compound, space group, system, method, remark, result, expt.
Sc4S, R-3m, "N substituting for S, 1 in 7", r²SCAN, -, lattice constant a 3.418 Å; lattice constant c 33.30 Å; mean distance from the doped site to its 6 nearest neighbours 2.285 Å; change in volume per atom -1.635 %, -
tetragonal thallium indium ditelluride, I4/mcm, "Sn incorporated on the In sublattice, 25% Sn doping", r²SCAN, -, lattice constant a 8.631 Å; lattice constant c 7.337 Å; mean distance from the doped site to its 4 nearest neighbours 2.928 Å; change in volume per atom 0.148 %, -
NbTi₂CN₂, I4mm, -, r²SCAN, -, lattice constant a 3.057 Å; lattice constant c 13.04 Å; density 6.234 g/cm³; mean distance to the nearest neighbour 2.111 Å; shortest distance between two atoms 2.045 Å, -
Ni₆Fe, I4/mmm, "Li incorporated on the Ni sublattice (site 3 of 3), 16.7% Li doping", GGA-PBEsol, -, lattice constant a 2.448 Å; lattice constant c 25.22 Å; mean distance from the doped site to its 12 nearest neighbours 2.557 Å; change in volume per atom 3.006 %, -
FeB, Cmcm, "Mn substituting for Fe, 1 in 12", GGA-PBEsol, -, lattice constant a 2.847 Å; lattice constant b 7.399 Å; lattice constant c 2.948 Å; mean distance from the doped site to its 7 nearest neighbours 2.133 Å; change in volume per atom 0.465 %, -
AuLaS₂, C2/m, "Hf incorporated on the La sublattice, 1 out of 9", r²SCAN, -, lattice constant a 7.433 Å; lattice constant b 4.451 Å; lattice constant c 7.100 Å; mean distance from the doped site to its 6 nearest neighbours 2.590 Å; change in volume per atom -4.149 %, -
Sc2MnAlC, C2/m, -, r²SCAN, -, lattice constant a 6.432 Å; lattice constant b 6.429 Å; lattice constant c 3.697 Å; density 3.993 g/cm³; mean distance to the nearest neighbour 2.235 Å; mean distance from Al to its 12 nearest neighbours 3.025 Å, -
PtSnS₄, P3̄m1, "Se incorporated on the S sublattice (site 1 of 4), 1 out of 24", r2SCAN+D3(BJ), -, lattice constant a 3.607 Å; lattice constant c 22.14 Å; mean distance from the doped site to its 3 nearest neighbours 2.663 Å; change in volume per atom 0.570 %, -
AlRu₂Si, P4/mmm, "Ir incorporated on the Ru sublattice, 1 out of 16", r²SCAN, -, lattice constant a 2.935 Å; lattice constant c 5.909 Å; mean distance from the doped site to its 14 nearest neighbours 2.725 Å; change in volume per atom 0.100 %, -
zinc blende aluminum nitride, -, "Au incorporated on the Al sublattice, 1 out of 16", r²SCAN, -, lattice constant a 4.407 Å; mean distance from the doped site to its 4 nearest neighbours 2.167 Å; change in volume per atom 2.585 %, -
Ga₂SrTe₄, Cccm, -, r²SCAN, -, lattice constant a 6.772 Å; lattice constant b 11.79 Å; lattice constant c 11.85 Å, "a = 6.74, b = 11.621, c = 11.634 Å (diffraction, on the paper's own axes)"
VMoTa₂S₈, Pmm2, "Cl incorporated on the S sublattice (next to 2 Ta and 1 V), 12.5% Cl doping", r2SCAN+D3(BJ), -, lattice constant a 3.239 Å; lattice constant b 12.24 Å; lattice constant c 5.651 Å; mean distance from the doped site to its 3 nearest neighbours 2.527 Å; change in volume per atom -0.163 %, -
Bi₃CuLa₅, P6₃/mcm, -, r²SCAN, -, lattice constant a 9.833 Å; lattice constant c 6.758 Å, -
PtBa₂Si, Amm2, "Cs incorporated on the Ba sublattice (next to 6 Ba, 3 Pt and 4 Si), 1 out of 16", r²SCAN, -, lattice constant a 4.515 Å; lattice constant b 5.164 Å; lattice constant c 10.86 Å; mean distance from the doped site to its 13 nearest neighbours 3.813 Å; change in volume per atom 0.814 %, -
Cu₄Au₅Pd, Cmmm, -, r²SCAN, "doubtful: the k-mesh, or the interpolation on it, may be too coarse", lattice constant a 4.009 Å; lattice constant b 18.53 Å; lattice constant c 4.003 Å, -
Be2SSe, P-4m2, "As substituting for S, 1 in 16", HSE, -, lattice constant a 3.551 Å; lattice constant c 4.986 Å; mean distance from the doped site to its 4 nearest neighbours 2.243 Å; change in volume per atom 0.607 %, -
MoWS₂Te₂, Pm, -, r2SCAN+D3(BJ), -, lattice constant a 5.805 Å; lattice constant b 3.350 Å; lattice constant c 6.857 Å; density 7.777 g/cm³; mean distance to the nearest neighbour 2.513 Å; β of the conventional cell 106.4 °, -
Cu₃La₂Ge, Fmmm, -, r²SCAN, -, lattice constant a 8.013 Å; lattice constant b 8.658 Å; lattice constant c 14.88 Å, -
NbZr₆C₇, R3̄m, "Mn incorporated on the Zr sublattice (site 1 of 3), 1 out of 18", GGA-PBEsol, -, lattice constant a 3.262 Å; lattice constant c 55.96 Å; mean distance from the doped site to its 6 nearest neighbours 2.244 Å; change in volume per atom -1.418 %, -
MgZn6O7, Cm, -, r²SCAN, -, lattice constant a 14.01 Å; lattice constant b 3.224 Å; lattice constant c 7.882 Å, -
D019 GaFe₃, -, "Pd incorporated on the Fe sublattice, 1 out of 18", r²SCAN, -, lattice constant a 5.185 Å; lattice constant c 4.248 Å; mean distance from the doped site to its 12 nearest neighbours 2.634 Å; change in volume per atom 1.912 %, -
Mo7Ag, C2/m, "Li substituting for Ag, 1 in 4", r²SCAN, -, lattice constant a 5.458 Å; lattice constant b 8.894 Å; lattice constant c 5.469 Å; mean distance from the doped site to its 14 nearest neighbours 2.883 Å; change in volume per atom -0.837 %, -
HfSiO4, I41/amd, "Re substituting for Si, 12.5% Re", GGA-PBEsol, "doubtful: the run may have ended in a false, metastable or unconverged electronic or spin state", lattice constant a 6.597 Å; lattice constant c 6.062 Å; mean distance from the doped site to its 4 nearest neighbours 1.849 Å; change in volume per atom 2.051 %, -
Ta₃Ti₃Si₄, C2, "Ga incorporated on the Si sublattice (site 3 of 3), 1 out of 12", r²SCAN, -, lattice constant a 9.431 Å; lattice constant b 9.497 Å; lattice constant c 3.434 Å; mean distance from the doped site to its 9 nearest neighbours 2.632 Å; change in volume per atom 0.451 %, -
LiNbO3-type zinc metatitanate, R3c, "Sc incorporated on the Zn sublattice, 1 out of 8", r²SCAN, -, lattice constant a 5.112 Å; lattice constant c 13.75 Å; mean distance from the doped site to its 6 nearest neighbours 2.117 Å; change in volume per atom 0.731 %, -
Mg7ReC12, Cm, far pair, r²SCAN, -, lattice constant a 10.46 Å; lattice constant b 14.52 Å; lattice constant c 8.344 Å; shortest distance between the two Re atoms 3.835 Å, -
1T-HfTe2, P-3m1, "S substituting for Te, 1 in 18", r2SCAN+D3(BJ), -, lattice constant a 3.953 Å; lattice constant c 6.763 Å; mean distance from the doped site to its 3 nearest neighbours 2.539 Å; change in volume per atom -0.974 %, -
Zn₇MgS₄Se₄, P3m1, "I incorporated on the Se sublattice (site 3 of 4), 8.33% I doping", r²SCAN, -, lattice constant a 3.957 Å; lattice constant c 26.08 Å; mean distance from the doped site to its 4 nearest neighbours 2.813 Å; change in volume per atom 2.572 %, -
La₅CaS₈, I4̄, -, r²SCAN, -, lattice constant a 8.727 Å; lattice constant c 8.753 Å, -
Zn₃Ni₄Mn₂, C2/m, -, GGA-PBEsol, -, lattice constant a 7.713 Å; lattice constant b 3.680 Å; lattice constant c 7.570 Å; density 8.600 g/cm³; mean distance to the nearest neighbour 2.480 Å; β of the conventional cell 103.6 °, -
monoclinic Cu₂SiS₃, -, "B incorporated on the Si sublattice, 1 out of 6", r²SCAN, -, lattice constant a 6.271 Å; lattice constant b 11.04 Å; lattice constant c 6.227 Å; mean distance from the doped site to its 4 nearest neighbours 1.972 Å; change in volume per atom -2.126 %, -
Cd₆S₅Te, Cm, -, r²SCAN, -, lattice constant a 15.63 Å; lattice constant b 4.249 Å; lattice constant c 10.07 Å, -